1. Ag6GeMoS8 (space group Pm, no. 6): PBEsol cell volume per atom 21.7 A^3/atom
2. InAlO3 (space group R3c), +4.5% biaxial strain in the (11-20) plane: PET-MAD-S 1.6+D3(BJ) (machine-learned potential) cell volume per atom 10.7 A^3/atom
3. Ni2PtFe2 (space group Cm, no. 8), +1.5% biaxial strain parallel to (001): PBEsol cell volume per atom 11.9 A^3/atom
4. ZnGeO3 (space group C2/c, no. 15): rigid-ion Morse (force field) cell volume per atom 13.3 A^3/atom
5. AlGa7P2As6 (space group R3, no. 146), +2.4% biaxial strain parallel to (0001): r2SCAN+D3(BJ) cell volume per atom 20.8 A^3/atom
6. AgCd (space group Pm-3m, no. 221): PBE cell volume per atom 18.9 A^3/atom; vs measured: volume 18.46 Å³/atom (diffraction)
7. NbTaAsN (space group Pc, no. 7): PBE cell volume per atom 16.6 A^3/atom
8. ScHgInC2 (space group P-4m2): TPSS cell volume per atom 18.0 A^3/atom
9. rocksalt AlN, pressurized to 3 GPa: PBE cell volume per atom 8.3 A^3/atom; vs measured: AlN (P63mc) at ambient pressure: volume 10.43 Å³/atom (diffraction)
10. TaNbC (space group R3m, no. 160): SevenNet-0 (machine-learned potential) cell volume per atom 14.2 A^3/atom
11. CoNiSi2P2 (space group R3m): MACE-MPA-0 (machine-learned potential) cell volume per atom 13.1 A^3/atom
12. SnSi2CGe2 (space group P3m1, no. 156): LDA cell volume per atom 17.5 A^3/atom